{"compound": "Ga₆P₂AsSb₃", "space_group": "#6", "system": "-1.6% (001) biaxial strain", "method": "PET-MAD-S 1.6 (machine-learned potential)", "strain energy per atom [meV per atom]": 5.405, "half-trace of the in-plane stress tensor (compression negative) [GPa]": -2.244}
{"compound": "LiBeAs", "space_group": "P4/nmm", "method": "LDA", "remark": "without LO-TO splitting", "maximum zone-center phonon frequency (no LO-TO splitting) [1/cm]": 572}
{"compound": "Pb₂ZrTiO₆", "space_group": "#44", "system": "+2.25% [001]/[010] shear strain", "method": "SevenNet-l3i5+D3(BJ) (machine-learned potential)", "strain energy per atom [meV per atom]": 0.776, "shearing stress [GPa]": 0.946}
{"compound": "simple cubic Sb", "system": "at 2 gigapascals", "method": "PET-OMat-S (machine-learned potential)", "average volume per atom [Å³/atom]": 28.8, "lab value": "Sb (Pm-3m) at ambient pressure: volume 31.55 Å³/atom (diffraction)"}
{"compound": "SrMgF4", "space_group": "P4/mmm", "method": "r2SCAN", "average volume per atom [Å³/atom]": 13.0, "lab value": "SrMgF4 (P21): volume 13.31 Å³/atom (298 K, diffraction)"}
{"compound": "Ti₂Rh₅Co₂Al₅", "space_group": "#99", "method": "SevenNet-l3i5 (machine-learned potential)", "isotropic shear modulus μ (Hill approximation) [GPa]": 51.39, "E_Hill [GPa]": 142.1, "elastic constant C11 [GPa]": 236.4, "elastic constant C12 [GPa]": 179.3, "elastic constant C13 [GPa]": 190.2, "elastic constant C33 [GPa]": 229.5}
{"compound": "MgCdZnO₃", "space_group": "#4", "system": "+1.5% (001) biaxial strain", "method": "r2SCAN", "theoretical minimum direct band gap [eV]": 1.497}
{"compound": "In₂GeSiO₇", "space_group": "#8", "system": "+1% (010) biaxial strain", "method": "PBEsol", "average volume per atom [Å³/atom]": 12.6}